First-principles data

Calculations on TiBi2FeO6 in R-3 (+3% biaxial strain in the (0001) plane) with r²SCAN yield an a-axis length of 5.906 Å, a unit cell dimension c of 12.93 Å, a ρ of 7.878 g/cc, a mean nearest-neighbour (NN) spacing of 2.083 Å, a shortest center-to-vertex distance in the Fe coordination polyhedron of 2.196 Å and a longest Fe bond length in the first coordination shell of 2.196 Å.
Calculations on Ti₂Co₃Si in No. 194 with MACE-MPA-0 (machine-learned potential) yield an incompressibility of 202 GPa.
Calculations on Zr₂CoIn₈ in No. 123 with PET-OMat-S (machine-learned potential) (remark: without LO-TO splitting) yield a highest phonon wavenumber at q = 0 (without LO–TO splitting) of 198 1/cm.
Calculations on Ta2Te9 in C2/c with r2SCAN+D3(BJ) yield a ⟨d⟩ from the Ta site to its 9 NNs of 2.898 Å.
Calculations on RbNa₂MnO₄ in No. 82 with GGA-PBEsol yield a largest atomic spin magnetic moment of 1.592 Bohr magnetons.
With PET-OMat-S (machine-learned potential), we obtain for Pb₄Ge₇C₅ in No. 6 (remark: without LO-TO splitting) a highest phonon wavenumber at q = 0 (without LO–TO splitting) of 1184 1/cm.
With HSE06, we obtain for Hf₂NiCu₃AlGa in No. 156 a mean density of states in a window of roughly ±0.4 eV centred on EF of 0.296 states/eV per atom.
With MACE-MPA-0 (machine-learned potential), we obtain for D022 VPd₃ in No. 139 (remark: not the ground state) an atomic volume of 14.8 Å³ per atom. In the lab, VPd3 (I4/mmm) shows a volume of 14.34 Å³/atom (diffraction).
With BLYP, we obtain for CrRh₄ in No. 87 a mean density of states in a window of roughly ±0.2 eV centred on EF of 1.071 states/eV per atom, a spin polarization near EF of 21.83 % and a largest atomic spin magnetic moment of 2.251 Bohr magnetons.
With GGA-PBEsol, we obtain for manganese(II) perrhenate in No. 164 (+1% biaxial strain in the (0001) plane) (remark: not the ground state) a calculated electronic band gap of 1.55 eV.
Calculations on ordered Mg₀.₅Zn₀.₅O in No. 122 (+1.5% biaxial strain in the (001) plane) with HSE06 yield a calculated Eg^dir of 3.642 eV and a hole effective mass mh* harmonically averaged over directions of 1.107 m_e. As measured, Mg0.5Zn0.5O (alloy, P63mc) has a band gap of 4.5 eV (film).
Calculations on Ru₅NiSi₆ in No. 12 (+1% uniaxial strain along [010]) with r²SCAN yield an a-axis length of 12.20 Å, a unit-cell parameter b of 4.157 Å, a unit cell dimension c of 7.061 Å, a ρ of 8.260 g/cc, a mean nearest-neighbour (NN) spacing of 2.477 Å and a shortest center-to-vertex distance in the Ni coordination polyhedron of 2.458 Å.
Calculations on Fe₃B₂ in No. 127 with TASK yield a mean density of states in a window of roughly ±0.2 eV centred on EF of 0.365 states/eV per atom, a spin polarization near EF of -36.33 % and a largest atomic spin magnetic moment of 2.678 Bohr magnetons.
Calculations on HfZrI4Cl2 in C2 (+2% biaxial strain in the (001) plane, other dimensions held) with r2SCAN+D3(BJ) yield an energy relative to the unstrained structure of 1.124 meV per atom and a mean biaxial stress (tension positive) of 0.341 GPa.
Calculations on ordered Cd₀.₇₅Zn₀.₂₅Se in No. 215 with GW (G0W0 from HSE06) yield a calculated electronic band gap of 1.97 eV.
With PBEsol+SOC, we obtain for PdCo₃ in No. 194 (spins parallel) a calculated electronic band gap of 0.00 eV.
Calculations on Pb2Mg2SSe3 in P4mm (at 1.5 GPa) with HSE06 yield a relative volume variation of -2.826 %.
Calculations on neon in No. 225 with LDA yield an electron band mass of 0.77 m_e. In the lab, Ne (solid, Fm-3m) shows an electron mass of 0.5 m_e (from Wannier series of methyl iodide impurity, impurity absorption spectra).
Calculations on Cu2MnCl4 in I-4 with r²SCAN yield a magnetization M of 0.71 μ_B/atom.
With HSE06, we obtain for In₃AlGaPAs₄ in No. 5 (-1.5% biaxial strain in the (100) plane) a calculated electronic band gap of 1.19 eV.
Calculations on CH₃N₃O₂Se in No. 2 (+0.8% biaxial strain in the (010) plane) with HSE06+D3 yield an atomic volume of 12.2 Å³ per atom.
With OFR2, we obtain for Tl2Se5 in C2/m an electron band mass of 0.17 m_e.
With GGA-PBEsol, we obtain for Mg₂Mo₄NiRh₅ in No. 139 (+1% biaxial strain in the (001) plane) an atomic volume of 14.4 Å³ per atom.
Calculations on Ga₂Ge₂Te₇ in No. 12 (on the lattice of Sc2Ge2Te7) with GGA-PBEsol yield a mean nearest-neighbour (NN) spacing of 2.672 Å and a ⟨d⟩ from the Ga site to its 6 NNs of 2.906 Å.
Calculations on Al₃B₃N₅Sb in No. 8 with r2SCAN+D3(BJ) yield a shortest center-to-vertex distance in the Al coordination polyhedron of 1.743 Å and a longest Al bond length in the first coordination shell of 1.909 Å.
With HSE06+BSE, we obtain for C₆H₆N₄O₂ in No. 2 an Eb (lowest direct exciton) of 2.396 eV and a lowest optically allowed excitonic transition energy of 3.028 eV.
With PET-OMat-S (machine-learned potential), we obtain for Ti₄WC₂N₃ in No. 160 a modulus of rigidity (Hill average) of 152.4 GPa, a VRH Young's modulus of 383.5 GPa, an elastic stiffness coefficient c11 of 449.0 GPa, an elastic stiffness coefficient c12 of 140.3 GPa, an elastic stiffness coefficient c13 of 190.0 GPa and an elastic stiffness coefficient c33 of 445.1 GPa.
With LDA, we obtain for FeGa3 in P42/mnm (+6.75% shear strain between [100] and [001]) an electron band mass of 0.99 m_e.
Calculations on Pd₂CoSn in No. 216 with PBEsol+SOC yield a magnetization M of 0.31 μ_B/atom.
Calculations on Rh₈Ge in No. 139 (+3% biaxial strain in the (110) plane, other dimensions held) with CHGNet 0.3.0 (machine-learned potential) yield an energy relative to the unstrained structure of 35.15 meV per atom and a mean biaxial stress (tension positive) of 12.21 GPa.
With GGA-PBEsol, we obtain for MnCoCdSi in No. 99 (+1.2% biaxial strain in the (100) plane) a unit cell dimension c of 6.946 Å, a ρ of 8.033 g/cc, a mean nearest-neighbour (NN) spacing of 2.452 Å, a shortest center-to-vertex distance in the Co coordination polyhedron of 2.300 Å, a longest Co bond length in the first coordination shell of 2.300 Å and an ε⊥ (normal to the (100) plane) of -0.698 %.
Calculations on V4AlB5 in Amm2 with r²SCAN yield a mean density of states in a window of roughly ±0.2 eV centred on EF of 0.447 states/eV per atom.